Simulation summary

Calculations on BaNbSbO6 in Cm with r2SCAN+D3(BJ) yield a mean atomic volume of 15.7 Å³/atom.
With optB88-vdW, we obtain for monoclinic VLiS3 in Cm, No. 8 a mean atomic volume of 21.8 Å³/atom.
Calculations on tetragonal MoTa3 in P4/mmm, No. 123 with PBEsol yield a DOS within ~0.4 eV of EF of 1.081 states/eV per atom.
Calculations on tetragonal SnTi2AsTe2 in P-4m2, No. 115 with rVV10 yield a B0 of 78 GPa.
Calculations on hexagonal SnGaZr4C2 in P-6m2, No. 187 with PBEsol yield a lowest optical phonon frequency at Γ (imaginary shown as negative) of 69.67 cm⁻¹, a phonon-limited in-plane resistivity ρab at 300 K of 15.60 μΩ·cm, a phonon-limited electrical resistivity ρc at 300 K of 36.84 μΩ·cm, an electron-phonon mass enhancement parameter λ of 0.256 and an electron mean free path (EMFP) at 300 K of 11.82 nm.
In the lab, CdS (F-43m) shows a band gap of 2.42 eV (sphalerite, 298 K). With DD-r2SCANH, we obtain for zinc-blende CdS in F-43m a calculated minimum direct band gap of 2.617 eV.
With RS-DDH, we obtain for rhombohedral SnLa2BaO6 in R3, No. 146 (uniaxial [0001] strain of +1.5%) a calculated minimum direct band gap of 5.729 eV.
Experimentally, As4S5 (P21/m) at ambient pressure has a volume of 25.17 Å³/atom (diffraction). Calculations on uzonite (As4S5) (under 1 GPa) with r2SCAN+D3(BJ) yield a mean atomic volume of 23.8 Å³/atom.
Calculations on cubic GaCuLaMg in F-43m, No. 216 with PBEsol yield an elastic stiffness constant C44 of 30.16 GPa, an intraband plasma frequency ωp (isotropic average) of 4.914 eV, a directionally averaged resistivity–mean free path product of 13.55 10⁻¹⁶ Ω m², a ν_VRH of 0.311, a speed of sound (longitudinal, polycrystalline) of 4.146 km/s and a polycrystalline transverse sound velocity of 2.172 km/s.
With MACE-MPA-0 (machine-learned potential), we obtain for tetragonal Al5Ir4Mo in P4/mmm, No. 123 a mean atomic volume of 13.8 Å³/atom.
With r2SCAN, we obtain for cubic ZnIrTiMg in F-43m, No. 216 a DOS within ~0.2 eV of EF of 0.708 states/eV per atom, a Fermi-surface average of vF of 3.409 10⁵ m/s, an intraband plasma frequency ωp (isotropic average) of 4.051 eV and a directionally averaged resistivity–mean free path product of 11.16 10⁻¹⁶ Ω m².
With OFR2, we obtain for rhombohedral Ni2Mo3V3 in R32, No. 155 (remark: doubtful: it includes the strain energy of another functional's geometry) an E_mix (ref. V3Ni and Mo3Ni, both Pm-3n) of -18.52 meV per atom.
As measured, CuScO2 (R-3m) has a volume of 12.75 Å³/atom (diffraction). With rVV10, we obtain for delafossite CuScO2 in R-3m, No. 166 a mean atomic volume of 13.2 Å³/atom.
As measured, CdCN2 (R-3m) has a volume of 13.10 Å³/atom (diffraction). With r2SCAN, we obtain for rhombohedral CdCN2 in R-3m, No. 166 a mean atomic volume of 13.3 Å³/atom.
Calculations on NiZnAl in P42/mmc (on the lattice of NiZnGa) with TM yield a net magnetic moment μ of 0.00 μB per atom.
With v2-sregTM, we obtain for orthorhombic PtIr3Mo4 in Fmm2, No. 42 a DOS within ~0.2 eV of EF of 0.585 states/eV per atom.
With CHGNet 0.3.0 (machine-learned potential), we obtain for AlBAs2 in R3m (-1% uniaxial strain along [1-100]) (remark: without LO-TO splitting) a highest-frequency Γ mode without LO–TO splitting of 476 cm⁻¹.
Calculations on cubic ZnRhZrMg in F-43m, No. 216 with PBEsol+DMFT yield a largest paramagnetic-state d-shell local moment at long times of 0.057 μB, a largest unscreened (instantaneous) d-shell local moment of 1.135 μB and a mass enhancement factor of 1.032.
With RPA@PBEsol, we obtain for Rh in P63/mmc (remark: doubtful: it includes the strain energy of another functional's geometry) an E − E_fcc of 25.81 meV per atom.
Calculations on orthorhombic Ge3Si7 in Imm2, No. 44 (uniaxial [010] strain of -0.5%) with PBEsol yield a mean atomic volume of 20.7 Å³/atom.
With GAM, we obtain for tetragonal Mn3VNb2 in P4/mmm, No. 123 a mean atomic volume of 13.5 Å³/atom.
With PET-MAD-S 1.6 (machine-learned potential), we obtain for monoclinic Cd4SSe3 in Pm, No. 6 a mean atomic volume of 27.9 Å³/atom.
With r2SCAN+D4, we obtain for rhombohedral Zn4HgSe2Te3 in R3m, No. 160 a mean atomic volume of 27.1 Å³/atom.
Calculations on monoclinic TiZr2S5Se in Cm, No. 8 with PBEsol (remark: doubtful) yield a me* of 0.62 m_0.